Computed values

| compound | symmetry | case | method | remark | result | expt. |
|---|---|---|---|---|---|---|
| trigonal Mg₂Sb₃ | P-3m1 | (11-20) surface plane, film 7.2 angstroms in thickness | PBE+D3(BJ) | doubtful: it includes the strain energy of another functional's geometry | surface energy γ 0.7 J/m² | - |
| triclinic InGaAs₂ | P1 | - | PBEsol | - | cell parameter a 4.154 Å; cell length b 7.225 Å; unit cell dimension c 11.02 Å | - |
| orthorhombic Ba₂MgInGe₂ | Pmm2 | cadmium substituting for magnesium (Cd_Mg), 1-in-4 replacement | PBEsol | - | cell parameter a 4.605 Å; cell length b 4.948 Å; unit cell dimension c 7.960 Å; mean dopant-site bond length (CN = 3) 2.639 Å; relative variation of the volume per atom -0.193 % | - |
| rhombohedral InGaNAs | R3m | (11-20) surface plane, film 5.6 angstroms in thickness | LDA | - | ionization potential 5.2 eV | - |
| ThOSe | P4/nmm | Te substituting for Se, 1 in 8 | r2SCAN | - | calculated max. energy gap near E_F 1.133 eV; calculated E_LUMO − E_HOMO 1.133 eV | undoped ThOSe (P4/nmm): band gap 1.65 eV (single crystal, single-crystal optical absorption) |
| tetragonal BaSrZr₂O₆ | I-42m | - | HSE06@PBE | - | calculated lowest direct band-gap energy E_dir 5.340 eV | - |
| monoclinic Pb₂SnS₃ | P2₁/m | aluminum substituting for lead (Al_Pb) (site 2 of 2), 1-in-8 replacement | r2SCAN | doubtful: it includes the strain energy of another functional's geometry | energy of substitution -0.1 eV | - |
| Y2C electride | R-3m | (11-20) surface, 7.1 Å film | PBEsol | - | surface energy γ 1.4 J/m² | - |
| hexagonal LaPd₂In | P6₃/mmc | (10-10) surface plane, film 8.0 angstroms in thickness | r2SCAN | - | work function φ 3.3 eV | - |
| trigonal Ag₂CuAl | P3m1 | - | PBE | doubtful: it includes the strain energy of another functional's geometry | ΔE_f 0.0 eV atom⁻¹ | - |
| MoWSe₃Te | - | 2D slab | GLLB-SC | - | average electron effective mass 0.43 m0 | - |
| monoclinic HfZrV₂S₈ | C2/m | - | r2SCAN | doubtful: it includes the strain energy of another functional's geometry | ΔE_f -1.3 eV atom⁻¹ | - |
| tetragonal LiAgCl₂ | I4₁/amd | - | r2SCAN | - | calculated max. energy gap near E_F 2.166 eV; calculated E_LUMO − E_HOMO 2.166 eV | - |
| calcite-type MnCO₃ | - | gallium substituting for manganese (Ga_Mn), 1-in-8 replacement | PBEsol | - | total magnetic moment per cell 4 μB; highest spin moment of any atom 4.455 μB | - |
| trigonal ScGaN₂ | P3m1 | (11-20) surface plane, film 5.0 angstroms in thickness | HSE06 | - | E_vac − E_CBM 2.5 eV | - |
| rhombohedral Al₂AsSb | R3m | (11-20) surface plane, film 12.7 angstroms in thickness | PBE | - | ionization potential 5.0 eV | - |